Computed values

## HfVTe₄ (No. 10)
DFT-PBE results
net moment: 0.2 μB/atom

## AgBiS (Pnma)
DFT-PBE results
lattice constant a: 12.48 Å
lattice constant b: 4.397 Å
lattice constant c: 6.401 Å

## NbMoSe₄ (No. 8), 2D slab, 1 layer
DFT-PBE results
work function: 5.4 eV

## TlYS₂ (11-20) surface (No. 166), 5.9 Å film
DFT-PBEsol results
surface energy: 0.8 J/m2

## ordered Sc₀.₅Al₀.₅N (110) surface (No. 123), 10.7 Å film
DFT-PBE results
remark: doubtful: it includes the strain energy of another functional's geometry
surface energy: 0.9 J/m2

## FeCoPt (Imm2)
EAM (force field) results
bulk modulus: 194 GPa

## MgCdS2 (R-3m), (11-20) surface, 7.6 Å film
DFT-r2SCAN results
ionization energy: 5.4 eV

## vanadium dioxide(R)
DFT-PBE results
net moment: 0.3 μB/atom

## gallium(II) sulfide, neutral V(S) defect in a sheet, 36-atom cell
HSE06@PBE results
calculated widest gap near the Fermi level: 1.540 eV
calculated gap between filled and empty levels: 1.540 eV

## Hf2SeTe3 (P3m1), Bi substituting for Te (site 3 of 3), 1 in 12
rVV10 results
density of states within about 0.4 eV of the Fermi level: 0.506 states/eV per atom

## α-quartz silica (No. 152)
non-SCC DFTB (tight binding) results
volume: 12 Å³/atom
observed: volume 12.56 Å³/atom (diffraction)

## WMo2 (Cmcm), (001) surface, 8.9 Å film
DFT-PBEsol results
mean distance to the nearest neighbour: 2.653 Å
distance between the film's outermost nuclei: 6.526 Å
shortest distance between two atoms: 2.650 Å

## RuGe₂ (111) surface (No. 225), 16.9 Å film
DFT-PBE results
remark: doubtful: it includes the strain energy of another functional's geometry
surface energy: 0.6 J/m2

## hexagonal close-packed lead (0001) surface, 11.7 Å film
LDA (VWN) results
density of states within about 0.2 eV of the Fermi level: 0.520 states/eV per atom

## rutile GeO2 (P42/mnm), neutral H interstitial, 24-atom cell
DFT-r2SCAN results
calculated widest gap near the Fermi level: 2.497 eV
calculated gap between filled and empty levels: 0.000 eV
observed: undoped GeO2 (rutile, P42/mnm): band gap 4.68 eV (10 K, optical absorption)

## InGa₃Al₂P₆ (No. 1), neutral Pᵢ defect, 24-atom cell, from the pure elements
DFT-PBE results
defect formation energy: 3.1 eV